DFT results

BiB2O3F3 (space group P1) / HSE06 hybrid DFT / mean atomic volume 13.7 A^3/atom
Gd3NCl6 (space group Cm) / r²SCAN+rVV10 / volumetric mass density 5.26 g cm⁻³ / decomposition energy (negative if stable) 72 meV atom⁻¹ / atomisation energy per atom 5.05 eV atom⁻¹
MnP-type FeS (space group Pnma) / r2SCAN meta-GGA / mean atomic volume 14.7 A^3/atom [measured: FeS (P-62c): volume = 15.11 Å³/atom (diffraction)]
CuMg(CO3)2 (space group P-1) / r2SCAN meta-GGA / compression modulus 110 GPa
Ti2O3 (space group Fddd) / r2SCAN meta-GGA / mean atomic volume 10.6 A^3/atom [measured: Ti2O3 (R-3c): volume = 10.53 Å³/atom (diffraction)]
CsHg2I4Br (space group I222), spin-paired calculation / r2SCAN meta-GGA / mean atomic volume 61.4 A^3/atom
Ba2ScOsO6 (space group I4/mmm) / r2SCAN meta-GGA / volumetric mass density 7.41 g cm⁻³ / atomisation energy per atom 6.11 eV atom⁻¹
LaMgSb (space group P4/nmm) / r2SCAN meta-GGA / site magnetic moment (max.) 0.09 Bohr magnetons / magnetisation μ_0M 0.06 T / magnitude of the spin polarization at the Fermi level 7 % / ferromagnetic stabilization energy relative to the lowest competing magnetic order 9 meV per magnetic atom
GeI3 (space group R-3) / rev-vdW-DF2 / mean atomic volume 41.9 A^3/atom
ScNi (211) surface (space group Pm-3m), spin-paired calculation / r2SCAN meta-GGA / surface energy per unit area 1.66 J m-2
BaLa2O4 (space group P63/mmc) / r2SCAN meta-GGA / volumetric mass density 6.39 g cm⁻³ / decomposition energy (negative if stable) 28 meV atom⁻¹ / atomisation energy per atom 6.44 eV atom⁻¹
PbGe2O6 (space group P312) / r2SCAN meta-GGA / total magnetic moment per atom 0.00 Bohr magnetons per atom
Cs2KGaF6 (space group Fm-3m) / HSE06 hybrid DFT / total magnetic moment per atom 0.00 Bohr magnetons per atom
LuY3W2O12 (space group P2/c) / r²SCANh / calculated minimum vertical gap between the valence and conduction bands 4.56 eV / calculated band gap including spin-orbit coupling 4.45 eV / volumetric mass density 7.55 g cm⁻³ / decomposition energy (negative if stable) -1 meV atom⁻¹
alpha-eucryptite (LiAlSiO4) (space group R3) / DD-RSH-CAM / calculated E_g^dir − E_g (DD-RSH-CAM) 0.11 eV
Tl2Al4Te9 (space group P-1) / r²SCAN with spin-orbit coupling / VBM spin splitting (r2SCAN) 0.000 meV / valence-band-edge Rashba constant calculated with r²SCAN 0.00 eV Å / r2SCAN spin splitting at the conduction band minimum 0.000 meV / Rashba parameter at the conduction band minimum (r2SCAN) 0.00 eV Å / valence-band-edge valley splitting calculated with r²SCAN 0.000 meV
AlMoSCl4 (space group C2/c) / r²SCAN+U+rVV10 / site magnetic moment (max.) 2.03 Bohr magnetons / magnetisation μ_0M 0.00 T / ferromagnetic stabilization energy relative to the lowest competing magnetic order -11.5 meV per magnetic atom
Hg2Mo2O7 (space group P-1) / r²SCANh / enthalpy of formation -1.59 eV atom⁻¹
SrNi2O5 (space group C2/c) / r2SCAN meta-GGA / calculated minimum vertical gap between the valence and conduction bands 1.29 eV
Li4SbS2I3 (space group P21) / r²SCAN+D4 / mean atomic volume 25.4 A^3/atom
Ag2CoF5 (space group C2/c) / DFT (PBEsol) / enthalpy of formation -1.35 eV atom⁻¹
NaBiAl2O6 (space group R3) / r2SCAN meta-GGA / G-modulus 89 GPa / Young's modulus 226 GPa
NiSe2I2Br4 (space group P-1) / r²SCAN+rVV10 / enthalpy of formation -0.17 eV atom⁻¹
K3LuBr6 (space group P21/c) / HSE06 hybrid DFT / calculated minimum vertical gap between the valence and conduction bands 5.88 eV